{"formula": "O₈SnTi₃", "sg": "#156", "xc": "SevenNet-l3i5 (machine-learned potential)", "volume [Å³/atom]": 25.9}
{"formula": "Ag₂F₁₂HfMo", "sg": "#65", "xc": "DFT-LDA", "remark": "doubtful: it includes the strain energy of another functional's geometry", "energy of formation [eV/atom]": -2.61}
{"formula": "S₃TeZr₂", "sg": "#156", "xc": "r²SCAN+rVV10", "density of states within about 0.2 eV of the Fermi level [states/eV per atom]": 0.410}
{"formula": "CoCuSn₂", "sg": "#187", "xc": "TPSS", "density of states within about 0.2 eV of the Fermi level [states/eV per atom]": 0.749}
{"formula": "AsClCuZn", "sg": "#8", "xc": "PBE+D3(BJ)", "remark": "doubtful", "density of states within about 0.4 eV of the Fermi level [states/eV per atom]": 0.229}
{"formula": "orthorhombic PtSi", "sg": "Pnma", "xc": "r2SCAN meta-GGA", "longest distance from Pt to its first shell of neighbours [Å]": 2.933}
{"formula": "MoS₄Ta", "case": "2D sheet, in-plane uniaxial ε = +1%, ⊥ shortest lattice translation, other dimensions kept constant", "xc": "DFT (PBEsol)", "mean distance to the nearest neighbour [Å]": 2.417, "height between the outermost atoms [Å]": 3.103, "shortest distance from S to its first shell of neighbours [Å]": 2.410, "longest distance from S to its first shell of neighbours [Å]": 2.458}
{"formula": "Pb4MoWCr2O12", "sg": "I4/mmm", "xc": "DFT (PBE)", "remark": "not the ground state; doubtful", "volume [Å³/atom]": 12.7}
{"formula": "NbS₃TeW", "sg": "#25", "xc": "PBE+D3(BJ)", "density of states within about 0.4 eV of the Fermi level [states/eV per atom]": 0.454}
{"formula": "O₅TaW", "sg": "#38", "xc": "r2SCAN meta-GGA", "density of states within about 0.2 eV of the Fermi level [states/eV per atom]": 0.421}
{"formula": "Mg3B2O6", "sg": "Pnnm", "case": "+0.75% biaxial strain in the (010) plane", "xc": "DFT (PBEsol)", "calculated band gap [eV]": 5.24}
{"formula": "MoN₂W", "sg": "#156", "xc": "PET-OMat-S (machine-learned potential)", "volume [Å³/atom]": 10.2}
{"formula": "C₂Ge₂Si₃Sn", "sg": "#8", "case": "-1% biaxial strain parallel to (001)", "xc": "GFN1-xTB (tight binding)", "density of states within about 0.2 eV of the Fermi level [states/eV per atom]": 0.051, "energy relative to the unstrained cell [meV/atom]": 1.990, "mean in-plane stress, positive in tension [GPa]": -1.784}
{"formula": "3R-MoS2", "sg": "R3m", "case": "+2.25% biaxial strain in the (0001) plane", "xc": "PBE+D3(BJ)", "lowest optical phonon at the zone centre (negative if imaginary) [cm⁻¹]": 279.9}
{"formula": "Cr3Hf2ZrN6", "sg": "Amm2", "case": "at 4 GPa", "xc": "rSCAN", "net moment [μB/atom]": 0.68}
{"formula": "Al₂GaInO₆", "sg": "#146", "case": "at 6 gigapascals", "xc": "GW (G0W0 from PBE)", "calculated band gap [eV]": 5.43}
{"formula": "AlInO₃", "sg": "#146", "xc": "DFT (PBE)", "remark": "doubtful", "hole mass (harmonic mean over directions) [m_e]": 3.198}
{"formula": "Sb₂Te₃", "case": "2D sheet, +1.5% in-plane biaxial strain", "xc": "PBEsol+D3(BJ)", "mean electron mass [m_e]": 0.09}
{"formula": "face-centered cubic Rh", "xc": "PBE+SOC", "density of states within about 0.2 eV of the Fermi level [states/eV per atom]": 1.296, "mean Fermi velocity [10⁵ m/s]": 6.001}
{"formula": "high-temperature clinoenstatite (MgSiO3)", "sg": "C2/c", "case": "+3% biaxial strain in the (001) plane", "xc": "PET-MAD-S 1.6 (machine-learned potential)", "volume [Å³/atom]": 11.2, "measured": "unstrained MgSiO3 (Pbca): volume = 10.39 Å³/atom (diffraction)"}
{"formula": "CaO₆PtSrZr", "sg": "#47", "xc": "DFT (PBEsol)", "volume [Å³/atom]": 13.0}
{"formula": "AgI", "sg": "#221", "xc": "MS2", "calculated smallest direct gap [eV]": 0.717, "measured": "AgI (P63mc): band gap = 2.8 eV"}
{"formula": "CSiSnTa", "sg": "#25", "xc": "r2SCAN meta-GGA", "remark": "doubtful", "density of states within about 0.2 eV of the Fermi level [states/eV per atom]": 0.497}
{"formula": "BrCl₂La", "sg": "#6", "case": "-3% axial strain in the [100] direction", "xc": "DFT (PBE)", "energy relative to the unstrained cell [meV/atom]": 2.496, "uniaxial stress, positive in tension [GPa]": -0.929}